Computed values

Crystal, Space group, Case, expt., Method, Remark, Result
NiAs-type NiTe, -, -, -, DFT-PBE, -, electronic density of states near the Fermi level (within about 0.2 eV) 0.609 states/eV per atom
Ba3PbF8, Pm-3m, -, -, PET-OMAD-S (machine-learned potential), -, GH 18.72 GPa; Young's modulus E in the Hill approximation 50.76 GPa; highest phonon frequency at q = 0 for the cell used in the calculation 308.6 1/cm; mixing energy relative to PbF2 and BaF2 in the Fm-3m structure 2.489 meV atom⁻¹; Hill-averaged Poisson ratio 0.356; longitudinal sound velocity vl (polycrystalline) 3.850 km/s
HfSiC2, P-4m2, -2% isotropic strain within the (001) plane, -, DFT-r2SCAN, -, "energy relative to the unstrained structure 9.467 meV atom⁻¹; average in-plane normal stress (+ tensile, − compressive) -5.910 GPa"
rock salt MgO, -, uniaxial strain ε = +1.6% along [001], unstrained MgO (Fm-3m): volume 9.34 Å³/atom (diffraction), LAK, -, atomic volume 9 Å^3/atom
B1 ZrC, -, under 6 GPa, "ZrC (Fm-3m) at ambient pressure: volume 12.98 Å³/atom (298 K, diffraction)", DFT-PBEsol, -, atomic volume 12 Å^3/atom
wurtzite BP, P63mc, at 1.5 GPa, "BP (zinc blende, F-43m) at ambient pressure: highest zone-centre phonon 794 cm⁻¹ (300 K, Raman scattering)", DFT (LDA), without LO-TO splitting, top zone-centre optical mode 825 1/cm
TiMo3Al2C2, P3m1, -, -, DFT-r2SCAN, -, atomic volume 13 Å^3/atom
wurtzite ZnS, -, -1% isotropic strain within the (0001) plane, -, DFT-PBEsol, -, out-of-plane strain ε⊥ for the (0001) orientation 0.640 %
zinc blende CdS, -, -, "band gap 2.53 eV (zincblende, 300 K, direct)", DFT-PBE, -, calculated smallest valence-to-conduction band gap at the same k-point 1.034 eV
Li, Im-3m, +1.6% biaxial strain in the (001) plane, "unstrained Li (bcc, Im-3m): band gap 0 eV (a metal, no gap)", WC, -, calculated band gap 0.0 eV
rock-salt TaC, Fm-3m, +1.6% biaxial strain in the (001) plane, -, MACE-MPA-0 (machine-learned potential), -, wavenumber of the lowest-lying optical phonon at the Brillouin zone centre (negative if imaginary) 391.3 1/cm
hexagonal close-packed Zn, -, -, "resistivity 5.9 μΩ cm (hexagonal, single crystal, in the basal plane, 298 K), resistivity 5.83 μΩ cm (single crystal, along c, 273 K), electron–phonon coupling constant 0.38 (hcp)", DFT-PBEsol, doubtful, phonon-limited in-plane resistivity ρab at room temperature 5.251 μΩ cm; phonon-limited resistivity along the c axis at room temperature 5.699 μΩ cm; EPC constant λ 0.391
SrZn2As2, P-3m1, on the lattice of SrZn2Sb2, -, DFT-PBEsol, -, average nearest-neighbor distance ⟨dNN⟩ 2.787 angstrom; average distance from the As site to its 4 nearest neighbors 2.674 angstrom
TiCl2, Fm-3m, -, -, PET-OMat-S (machine-learned potential), -, atomic volume 20 Å^3/atom
In4As3N, P-43m, -, -, PET-OMAD-S (machine-learned potential), -, longitudinal sound velocity vl (polycrystalline) 4.240 km/s; vt (polycrystal) 2.229 km/s; Debye temperature (elastic) 255.3 K
Li2O, Fm-3m, +2.25% [001]/[110] shear strain, -, DFT-PBEsol, -, average nearest-neighbor distance ⟨dNN⟩ 1.964 angstrom; minimum first-shell distance around Li 1.964 angstrom; longest Li bond length in the first coordination shell 2.005 angstrom